Calculated properties

MACE-MPA-0 (machine-learned potential) gives Ba2PdTe (space group R-3m) (remark: without LO-TO splitting) a highest-frequency Γ mode without LO–TO splitting of 105 cm^-1.

PBEsol predicts that TaTiSi (space group P4/nmm) (remark: without LO-TO splitting) has a highest-frequency Γ mode without LO–TO splitting of 389 cm^-1.

In experiments on C2H3N (P21/c) at ambient pressure, the highest zone-centre phonon is 3000 cm⁻¹ (81 K, infrared transmission). vdW-DF2 predicts that C2H3N (space group P21/c) (at a pressure of 6 GPa) (remark: without LO-TO splitting) has a highest-frequency Γ mode without LO–TO splitting of 3107 cm^-1.

PET-OMat-S (machine-learned potential) gives MnFe3PtPd (space group Pmm2) (remark: without LO-TO splitting) a highest-frequency Γ mode without LO–TO splitting of 252 cm^-1.

r2SCAN gives Ti2FeIrCo2Al2 (space group P-4m2) (remark: doubtful; without LO-TO splitting) a highest-frequency Γ mode without LO–TO splitting of 402 cm^-1.

PET-OMat-S (machine-learned potential) predicts that Mo2WN (space group P63/mmc) (remark: without LO-TO splitting) has a highest-frequency Γ mode without LO–TO splitting of 543 cm^-1.

EAM (force field) predicts that Zr2FeCo (space group P4/mmm) (remark: without LO-TO splitting) has a highest-frequency Γ mode without LO–TO splitting of 234 cm^-1.

SevenNet-l3i5 (machine-learned potential) predicts that Tl3ClBr2 (space group P-3m1) (remark: without LO-TO splitting) has a highest-frequency Γ mode without LO–TO splitting of 127 cm^-1.

PET-OMat-S (machine-learned potential) predicts that TiAgNiGa (space group F-43m) (remark: without LO-TO splitting) has a highest-frequency Γ mode without LO–TO splitting of 219 cm^-1.

SevenNet-l3i5 (machine-learned potential) predicts that AuAsS4 (space group C2/c) (remark: without LO-TO splitting) has a highest-frequency Γ mode without LO–TO splitting of 355 cm^-1.

SevenNet-l3i5 (machine-learned potential) predicts that MnNi5 (space group Cmmm) (remark: without LO-TO splitting) has a highest-frequency Γ mode without LO–TO splitting of 278 cm^-1.

r²SCAN+D3(BJ) gives PbH3Br (space group Cmc21) (remark: without LO-TO splitting) a highest-frequency Γ mode without LO–TO splitting of 1896 cm^-1.

PET-OMat-S+D3(BJ) (machine-learned potential) predicts that In2TeSe (space group P3m1) (remark: without LO-TO splitting) has a highest-frequency Γ mode without LO–TO splitting of 208 cm^-1.

r²SCAN+D3(BJ) predicts that C10H24Cu2N4O8 (space group P-1) (at 2 GPa) (remark: not the ground state; without LO-TO splitting) has a highest-frequency Γ mode without LO–TO splitting of 3199 cm^-1.

MACE-MPA-0 (machine-learned potential) predicts that Ti6CoPd (space group Pm-3) (remark: without LO-TO splitting) has a highest-frequency Γ mode without LO–TO splitting of 276 cm^-1.

PBEsol predicts that Pb2ZrTiO6 (space group Pmm2) (-0.75% isotropic strain within the (001) plane) (remark: without LO-TO splitting) has a highest-frequency Γ mode without LO–TO splitting of 725 cm^-1.

PBEsol gives CuSiP2 (space group I-42d) (remark: without LO-TO splitting) a highest-frequency Γ mode without LO–TO splitting of 459 cm^-1.

MACE-MPA-0 (machine-learned potential) gives MnCo2PdNi4 (space group Pmmm) (remark: without LO-TO splitting) a highest-frequency Γ mode without LO–TO splitting of 237 cm^-1.

PBEsol predicts that Ti5Au (space group C2/m) (remark: without LO-TO splitting) has a highest-frequency Γ mode without LO–TO splitting of 262 cm^-1.

MACE-MPA-0 (machine-learned potential) predicts that La4Pb2O (space group I4/mmm) (remark: without LO-TO splitting) has a highest-frequency Γ mode without LO–TO splitting of 268 cm^-1.

MACE-MPA-0 (machine-learned potential) gives MnPtFe6 (space group P-6m2) (remark: without LO-TO splitting) a highest-frequency Γ mode without LO–TO splitting of 223 cm^-1.

PET-OMat-S (machine-learned potential) gives AgGaSnSe4 (space group Imma) (remark: without LO-TO splitting) a highest-frequency Γ mode without LO–TO splitting of 215 cm^-1.

MACE-MPA-0 (machine-learned potential) predicts that MgAu4P2 (space group P42/mnm) (remark: without LO-TO splitting) has a highest-frequency Γ mode without LO–TO splitting of 303 cm^-1.

PET-OMat-S (machine-learned potential) gives BaSrZn4O6 (space group C2/m) (remark: without LO-TO splitting) a highest-frequency Γ mode without LO–TO splitting of 496 cm^-1.